GaAuYHg (F4̄3m), fixed MgYAuGa cell / hybrid DFT (HSE06) (remark: without LO-TO splitting) / ω_max(Γ) 166 cm⁻¹
In3GaN2Sb2 (C2/m) / PET-OMat-S (machine-learned potential) (remark: without LO-TO splitting) / ω_max(Γ) 426 cm⁻¹
CdPb₃SSe₃ (Cm) / PET-MAD-S 1.6 (machine-learned potential) (remark: without LO-TO splitting) / ω_max(Γ) 194 cm⁻¹
AlCdSbSe (R3m), under biaxial strain of -2% in the (0001) plane / optB88-vdW (remark: without LO-TO splitting) / ω_max(Γ) 336 cm⁻¹
TaAlRu4 (F-43m) / DFT-PBEsol (remark: without LO-TO splitting) / ω_max(Γ) 362 cm⁻¹
Na₂SbO₃F (I4mm) / SevenNet-0 (machine-learned potential) (remark: without LO-TO splitting) / ω_max(Γ) 724 cm⁻¹
AlBP₂ (R3m), at p = 6 GPa / PET-OMat-S+D3(BJ) (machine-learned potential) (remark: without LO-TO splitting) / ω_max(Γ) 750 cm⁻¹
In2Te (R-3m), at 6 GPa / MACE-MPA-0 (machine-learned potential) (remark: without LO-TO splitting) / ω_max(Γ) 144 cm⁻¹
Ti4PtAg (P4/mmm) / hybrid DFT (HSE06) (remark: without LO-TO splitting) / ω_max(Γ) 337 cm⁻¹
MoP (P-6m2), +3.6% shear strain between [11-20] and [0001] / hybrid DFT (HSE06) (remark: without LO-TO splitting) / ω_max(Γ) 454 cm⁻¹; vs experiment: unstrained MoP (P-6m2): highest zone-centre phonon = 409 cm⁻¹ (single crystal, Raman at room temperature)
CdZnMgSe₃ (P1) / DFT-PBEsol (remark: without LO-TO splitting) / ω_max(Γ) 288 cm⁻¹
Zn₃Cd₃S₂Se₄ (P3m1), uniaxially strained by -0.8% along [11̄00] / DFT (r2SCAN) (remark: without LO-TO splitting) / ω_max(Γ) 321 cm⁻¹
Sr2BaPbTe4 (P2/m) / DFT (r2SCAN) (remark: without LO-TO splitting) / ω_max(Γ) 135 cm⁻¹
WRbCs₂F₆ (Fm3̄m) / DFT-PBEsol (remark: without LO-TO splitting) / ω_max(Γ) 529 cm⁻¹
Li₃Zn (Pm3̄m) / DFT-PBEsol (remark: without LO-TO splitting) / ω_max(Γ) 408 cm⁻¹
VCo₂Si₃ (P4̄m2) / DFT-PBEsol (remark: without LO-TO splitting) / ω_max(Γ) 400 cm⁻¹
WTa₄ (I4/m) / EAM (force field) (remark: without LO-TO splitting) / ω_max(Γ) 170 cm⁻¹
TlSc₂O₄F (C2/m) / DFT-PBEsol (remark: without LO-TO splitting) / ω_max(Γ) 584 cm⁻¹
Al₃AgBa (I4mm) / DFT-PBEsol (remark: without LO-TO splitting) / ω_max(Γ) 286 cm⁻¹
HfAg₂BeTe₃Se (P1) / PET-OMAD-S (machine-learned potential) (remark: without LO-TO splitting) / ω_max(Γ) 445 cm⁻¹
ordered Ge₀.₆₂₅Si₀.₃₇₅ (Cm), under biaxial strain of -1% in the (010) plane / hybrid DFT (HSE06) (remark: without LO-TO splitting) / ω_max(Γ) 425 cm⁻¹
ordered Mg₀.₅Zn₀.₅Se₀.₇₅Te₀.₂₅ (R3m) / DFT-PBEsol (remark: without LO-TO splitting) / ω_max(Γ) 311 cm⁻¹
TlAsF₆ (R3̄), (112̄0) in-plane biaxial strain of +3%, no out-of-plane cell relaxation / DFT-PBEsol (remark: without LO-TO splitting) / ω_max(Γ) 644 cm⁻¹
TiCaF₆ (Fm3̄m), uniaxially strained by +2% along [110] / r²SCAN+D3(BJ)-ATM (remark: without LO-TO splitting) / ω_max(Γ) 656 cm⁻¹